Measurements on Li2O (Fm-3m) at ambient pressure find a band gap of 8.0 eV. When antifluorite lithium oxide (at a pressure of 6 GPa) is calculated with PBEsol+D3, the calculated energy gap is 5.2 eV.
We ran PET-OMat-S (machine-learned potential) on Al2AsSb (space group P-4m2, no. 115) (uniaxial [001] strain of +2.4%) and found that its atomic volume is 27 Å^3/atom.
Experiment gives AgAl (R-3m) a volume of 17.18 Å³/atom (diffraction). When AgAl (space group P-3m1, no. 164) is calculated with GGA-PBEsol, the atomic volume is 16 Å^3/atom.
We ran PET-OMAD-S (machine-learned potential) on In2AlAs3 (space group P3m1, no. 156) and found that its Hill-averaged shear modulus G_H is 27.68 GPa, its Hill Young's modulus E_H is 71.48 GPa, its second-order elastic constant C11 is 99.77 GPa, its second-order elastic constant C12 is 38.49 GPa, its second-order elastic constant C13 is 32.03 GPa and its second-order elastic constant C33 is 109.4 GPa.
In the lab, SiC (F-43m) at ambient pressure shows a volume of 10.35 Å³/atom (diffraction). We ran GFN1-xTB (tight binding) on 3C-silicon carbide (at a pressure of 10 GPa) and found that its atomic volume is 11 Å^3/atom.
We ran HSE06@PBE on HfPtSi (space group F-43m, no. 216) ((001) in-plane biaxial strain of +1.2%) and found that its calculated minimum direct band gap is 2.624 eV.
We ran PBEsol on HSE06 bands with spin–orbit coupling on Mg3ZnO4 (space group I4/mmm, no. 139) ((001) in-plane biaxial strain of +2.4%) and found that its electron mobility averaged over all directions at 300 K is 209.7 cm² V⁻¹ s⁻¹, its electron mobility μ_n (avg. in strained plane, T = 300 K) is 211.9 cm² V⁻¹ s⁻¹ and its μ_n (300 K, normal to strain plane) is 205.3 cm² V⁻¹ s⁻¹.
We ran r²SCAN on TiW2CN2 (space group P-6m2) and found that its intrinsic resistivity at 300 K is 26 uOhm cm.